Computed values

* Pt2GeCO2 in Pc, No. 7: GGA-PBE effective mass of electrons 0.41 m_e
* Zr6PtGa2 in P-62m, No. 189, neutral Zr vacancy (V_Zr) (14-fold site), relative to the pure elements, supercell of 27 atoms: PET-OMat-S (machine-learned potential) defect formation enthalpy ΔHf 2.06 eV
* ScTiC2 in R-3m, No. 166: r²SCAN average DOS within approximately ±0.4 eV of the Fermi level 0.406 states/eV per atom
* berndtite (SnS2) in P-3m1, No. 164, two-dimensional crystal, N = 4 layers: revPBE+D3(BJ) IP 6.33 eV [expt.: SnS2 (P-3m1): ionisation energy = 6.44 eV (single crystal, 300 K, slight surface contamination, possible band bending, XPS)]
* Pb2TeSe in Pmc21, (110) surface, 9.6 Å film: DFT-LDA conduction band minimum below the vacuum level 4.41 eV
* chalcopyrite ZnSnP2 in I-42d, (110) surface, 6.0 Å film: PBEsol+D3 IP 5.20 eV [expt.: ZnSnP2 (I-42d): ionisation energy = 5.2 eV]
* CoCu2 in P-3m1: GGA-PBEsol net spin moment 0.48 μB per atom
* BaNCSCl(010) surface in P21/m, No. 11, 4.6 Å thin film: optB86b-vdW IP 6.56 eV
* rutile HfO2(001) surface, 8.0 Å thin film: r²SCAN IP 5.44 eV
* Co, (111)-oriented film, ~8 Å thick, outermost Co replaced by Ag: revPBE average DOS within approximately ±0.2 eV of the Fermi level 0.428 states/eV per atom, spin polarisation near the Fermi level -31.54 %, largest on-site spin moment 1.691 μ_B
* Al6PAs2Sb3 in P3m1, No. 156, Si on the Sb site (Si_Sb) (site 3 of 3), 1/12 substitution: PBE+D3(BJ) (remark: doubtful) net spin magnetisation per cell 0.028 μ_B, largest on-site spin moment 0.003 μ_B
* BaAg2TiSe4 in I222, (001) surface, 4.2 Å film: PET-MAD-S 1.6 (machine-learned potential) E_surf 0.33 J/m^2
* AgTiGe, (10-10)-oriented film, thickness: approx. 12 Å, indexing: ordered cell: GGA-PBE net spin moment 0.13 μB per atom
* NbWMo2Se8 in Pmm2, Sb substituting for Se (site 1 of 4), 1 in 16: DFT-LDA average DOS within approximately ±0.4 eV of the Fermi level 0.301 states/eV per atom
* Ag2S(100) surface in P43212, No. 96, 4.5 Å thin film: DFT-LDA IP 5.23 eV
* BiSbSTe2(010) surface in Pm, No. 6, 10.5 Å thin film: GGA-PBEsol conduction band minimum below the vacuum level 4.41 eV
* Hf2SSe2Te in P3m1, No. 156: PBE+D3(BJ) formation energy per atom -1.28 eV/atom
* MnFe2CoNi2(001) surface in P2/m, No. 10, 18.3 Å thin film: WC work function 4.72 eV
* In2AlPAs2 in Cm, neutral As-on-Al antisite, 30-atom cell, from the pure elements: r2SCAN+rVV10 defect formation enthalpy ΔHf 2.55 eV
* PdNiGeSi(010) surface in Pmc21, No. 26, 11.8 Å thin film: PET-OMat-S (machine-learned potential) E_surf 1.29 J/m^2
* 2H-ZnSe(10-10) surface, 10.3 Å thin film: HSE06@PBE calculated smallest valence-to-conduction band gap at the same k-point 2.767 eV [expt.: bulk ZnSe (wurtzite, P63mc): band gap = 2.8 eV]
* BaNbO3 in P63/mmc, No. 194: GGA-PBE average DOS within approximately ±0.4 eV of the Fermi level 0.220 states/eV per atom
* NaInSe2 in R-3m, No. 166, neutral interstitial H atom (H_i), relative to the pure elements, supercell of 28 atoms: PW91 (remark: doubtful: it includes the strain energy of another functional's geometry) defect formation enthalpy ΔHf 1.31 eV
* ZnSiN2(11-20) surface in P3m1, No. 156, 9.1 Å thin film: r²SCAN avg. NN distance rNN 1.758 Å, film thickness (nucleus to nucleus) 8.253 Å, smallest interatomic separation 1.627 Å
* MoSiC2 in P63mc, No. 186: GGA-PBEsol (remark: without LO-TO splitting) highest-frequency Γ mode without LO–TO splitting 778 cm^-1
* MoSeTe in P-3m1, No. 164: rev-vdW-DF2 a 3.419 Å, length of lattice vector c 13.56 Å
* BaSrZr2O6 in I-42m, No. 121: rigid-ion Morse (force field) lowest zone-center optical phonon frequency (negative if imaginary) 27.65 cm^-1
* HfWO4(101) surface in P4/mmm, No. 123, 8.7 Å thin film: GGA-PBE E_surf 0.88 J/m^2
* Pt7PdGeSi7 in Pm, No. 6, neutral Pt vacancy (V_Pt) (site 5 of 7), 32-atom simulation cell: GGA-PBEsol average DOS within approximately ±0.4 eV of the Fermi level 0.251 states/eV per atom
* ScGe in Cmcm, (010) surface, 10.0 Å film: GGA-PBEsol average DOS within approximately ±0.2 eV of the Fermi level 0.548 states/eV per atom
* TiTaCAl in R3m, No. 160: GGA-PBE a 3.065 Å, length of lattice vector c 21.09 Å, ρ_calc 7.775 g/cm^3, avg. NN distance rNN 2.324 Å, smallest interatomic separation 2.107 Å
* rocksalt ZrN(001) surface in Fm-3m, No. 225, 9.2 Å thin film: vdW-DF (remark: doubtful: it includes the strain energy of another functional's geometry) E_surf 1.51 J/m^2